Calculated properties

Formula; Symmetry; Case; Theory; Result; observed
GePb12Sn; R3m, no. 160; -; DFT-PBEsol; formation energy 0.3 eV per atom; -
In5P2As3; Imm2; -; GFN1-xTB (tight binding); "shear modulus (Hill average) 17.81 GPa; Young's modulus (Hill average) 48.49 GPa; Poisson's ratio (Hill average) 0.361; Vickers hardness (empirical estimate) 2.689 GPa; longitudinal speed of sound in a polycrystal 3.967 km/s; transverse speed of sound in a polycrystal 1.848 km/s"; -
Ge5Si9; R3m, no. 160; biaxially strained by -3% in the (10-10) plane; MACE-MPA-0 (machine-learned potential); volume 21 Å³ per atom; -
B4GaN5; R3m, no. 160; -; DFT (r2SCAN); mean electron effective mass 0.49 electron masses; -
MgO2Zn; R-3m, no. 166; biaxially strained by -0.75% in the (0001) plane; PET-OMat-S (machine-learned potential); "energy relative to the unstrained cell 1.182 meV/atom; mean in-plane stress, positive in tension -2.569 GPa"; -
AuIn2Sn; P3m1, no. 156; -; SevenNet-l3i5 (machine-learned potential); lowest optical phonon at the zone centre (negative if imaginary) 18.90 cm⁻¹; -
orthorhombic MnP; -; -; DFT-PBE; "density of states within about 0.2 eV of the Fermi level 0.525 states/eV per atom; spin polarisation near the Fermi level -49.26 %; largest spin moment on one atom 1.491 μB"; ordered moment = 1.3 μB (for Mn)
O2Ti; P42/nmc, no. 137; lattice parameters set to HfO2 values; WC; theoretical smallest direct gap 2.079 eV; unstrained O2Ti (anatase, I41/amd): smallest direct gap = 3.98 eV (experiment quoted from earlier work)